{"formula": "ordered Ge₀.₂₅Sn₀.₇₅C", "sg": "R3m, No. 160", "case": "at 15 GPa", "xc": "MACE-MPA-0 (machine-learned potential)", "V/N [Å³/atom]": 13.5}
{"formula": "MnO₆Sr₂W", "sg": "Fm3̄m, No. 225", "case": "in the Sr₂CuWO₆ lattice", "xc": "AM05", "magnetization M [Bohr magnetons per atom]": 0.42}
{"formula": "Al₄Ni₂TaTi", "sg": "Pmm2, No. 25", "case": "shear strain of +1.5% between the [001] and [010] directions", "xc": "revTPSS", "DOS(EF) [states/eV per atom]": 0.647}
{"formula": "ordered MoSe₁.₅Te₀.₅", "sg": "P3m1, No. 156", "case": "under biaxial strain of +0.5% in the (0001) plane", "xc": "DFT (r2SCAN)", "me* [m_e]": 0.55}
{"formula": "copper", "sg": "Fm3̄m, No. 225", "case": "under biaxial strain of +3% in the (110) plane", "xc": "DFT-PBE", "remark": "doubtful", "strain component in the direction normal to (110) [%]": -2.080}
{"formula": "copper tungsten sulfide", "case": "sheet, ε_biax = +1% in plane", "xc": "rev-vdW-DF2", "remark": "without LO-TO splitting", "highest Γ-point phonon frequency [cm-1]": 441}
{"formula": "Ge₃PbSe₄", "sg": "Cm, No. 8", "xc": "DFT-PBEsol", "formation energy [eV per atom]": -0.29}
{"formula": "Cs5NaSe3", "sg": "P-62m", "xc": "PET-MAD-S 1.6 (machine-learned potential)", "formation energy [eV per atom]": -1.16}
{"formula": "Mg₃Tm", "sg": "Pm3̄m, No. 221", "xc": "DFT-PBEsol", "V/N [Å³/atom]": 25.3}
{"formula": "O₁₇Rb₂V₈", "sg": "C2/m, No. 12", "xc": "PBE+U", "V/N [Å³/atom]": 13.7}
{"formula": "AsBaNi₂P", "sg": "P4mm, No. 99", "xc": "DFT-PBE", "formation energy [eV per atom]": -0.64}
{"formula": "bismuth tungstate", "sg": "Aea2, No. 41", "case": "uniaxial [001] strain of -1.6%", "xc": "DFT-PBEsol", "cell parameter a [Å]": 5.491, "unit cell dimension b [Å]": 16.52, "lattice constant c [Å]": 5.388, "D_calc [g/cm3]": 9.484, "nearest-neighbor distance averaged over all atoms [Å]": 2.000, "shortest W nearest-neighbour distance [Å]": 1.805, "experiment": "Bi2WO6 (Aea2): a = 5.461 Å (nanostructure, powder XRD, on the paper's own axes); unstrained Bi2WO6 (Pca21): density 9.5 g/cm³"}
{"formula": "Pd", "sg": "Fm-3m", "xc": "DFT (r2SCAN)", "density of states within about 0.2 eV of the Fermi energy [states/eV per atom]": 2.062, "Fermi-surface average of vF [10⁵ m/s]": 2.885, "G_Hill [GPa]": 42.02, "E_VRH [GPa]": 117.2, "second-order elastic constant C11 [GPa]": 215.3, "second-order elastic constant C12 [GPa]": 169.5, "experiment": "shear modulus 43 GPa (polycrystal, coarse-grained, fully dense), Young's modulus 113 GPa (polycrystal, 291 K, cast, static or longitudinal vibrations), C11 224 GPa (single crystal, 298 K), C12 176 GPa (cubic, single crystal, 298 K, adiabatic)"}
{"formula": "ordered WSe₁.₅Te₀.₅", "sg": "P3m1, No. 156", "case": "under biaxial strain of +0.5% in the (0001) plane", "xc": "rev-vdW-DF2", "cell parameter a [Å]": 3.376, "lattice constant c [Å]": 13.32, "D_calc [g/cm3]": 9.252, "nearest-neighbor distance averaged over all atoms [Å]": 2.585, "shortest Te nearest-neighbour distance [Å]": 2.721, "longest Te bond length in the first coordination shell [Å]": 2.721}
{"formula": "lead selenide", "case": "sheet", "xc": "GFN1-xTB (tight binding)", "minimum optical phonon frequency ω_min at the Γ point (imaginary modes negative) [cm-1]": 42.54}
{"formula": "ordered In₀.₄Al₀.₆P₀.₄As₀.₆", "sg": "Cm, No. 8", "case": "uniaxial [001] strain of +1.6%", "xc": "PET-OMAD-S (machine-learned potential)", "V/N [Å³/atom]": 24.0}
{"formula": "ordered FeS₀.₅Te₀.₅", "case": "sheet, uniaxially strained in-plane by +4.8%, normal to a shortest lattice vector", "xc": "WC", "density of states within about 0.2 eV of the Fermi energy [states/eV per atom]": 0.680}
{"formula": "CdSeO3", "sg": "Pnma", "case": "+1.12% shear strain between [010] and [100]", "xc": "HSE06@PBE", "calculated energy gap [eV]": 4.59}
{"formula": "HfO₄W", "sg": "Pc, No. 7", "case": "shear strain of +6.75% between the [001] and [010] directions", "xc": "DFT (r2SCAN)", "calculated energy gap [eV]": 0.00}
{"formula": "Bi₄Mg₃Y₂", "sg": "P4̄3m, No. 215", "xc": "MACE-MPA-0 (machine-learned potential)", "minimum optical phonon frequency ω_min at the Γ point (imaginary modes negative) [cm-1]": 29.19}
{"formula": "As₂O₆Pb", "sg": "P3̄1m, No. 162", "xc": "DFT-PBEsol", "V/N [Å³/atom]": 12.7}
{"formula": "Au₅Ga", "sg": "R32, No. 155", "xc": "DFT-PBEsol", "cell parameter a [Å]": 4.995, "lattice constant c [Å]": 14.02, "D_calc [g/cm3]": 17.34, "nearest-neighbor distance averaged over all atoms [Å]": 2.859}
{"formula": "ordered Hf₀.₂₅Zr₀.₅Ti₀.₂₅O₂", "sg": "P4̄2m, No. 111", "case": "at 5 GPa", "xc": "DFT-PBEsol", "volumetric strain [%]": -2.046}
{"formula": "ordered Cs₀.₅Li₀.₅TaO₃", "sg": "R3m, No. 160", "xc": "DFT-PBEsol", "V/N [Å³/atom]": 13.2}
{"formula": "ordered Ga₀.₅Al₁.₅O₃", "sg": "Cm, No. 8", "xc": "SevenNet-l3i5 (machine-learned potential)", "V/N [Å³/atom]": 10.0}
{"formula": "AgO₄V₂", "sg": "I4₁/amd, No. 141", "case": "NSP calculation", "xc": "DFT (r2SCAN)", "remark": "doubtful", "density of states within about 0.4 eV of the Fermi energy [states/eV per atom]": 0.992}
{"formula": "Al₂CoRu", "sg": "P4/mmm, No. 123", "case": "uniaxial [110] strain of +2%", "xc": "PET-OMat-S (machine-learned potential)", "strain energy [meV atom⁻¹]": 3.613, "uniaxial stress σ (positive in tension) [GPa]": 4.456}
{"formula": "CrB-type CaSi", "sg": "Cmcm", "xc": "DFT-PBE", "V/N [Å³/atom]": 23.9, "experiment": "volume 24.22 Å³/atom (diffraction)"}
{"formula": "ordered Na₀.₅Li₀.₅TaS₃", "sg": "R3, No. 146", "xc": "MACE-MPA-0 (machine-learned potential)", "V/N [Å³/atom]": 21.0}
{"formula": "LaRbS₂", "sg": "R3̄m, No. 166", "case": "uniaxial [0001] strain of +1.6%", "xc": "PBE+D3(BJ)", "calculated lowest direct band-gap energy E_dir [eV]": 2.659}
{"formula": "half-Heusler MnPtSb", "xc": "DFT (r2SCAN)", "V/N [Å³/atom]": 20.0, "experiment": "volume 19.81 Å³/atom (diffraction)"}
{"formula": "wurtzite gallium antimonide", "sg": "P6₃mc, No. 186", "case": "+2% biaxial strain in (101̄0), no Poisson relaxation", "xc": "DFT-PBEsol", "strain energy [meV atom⁻¹]": 7.803, "average in-plane stress (tensile positive) [GPa]": 2.276}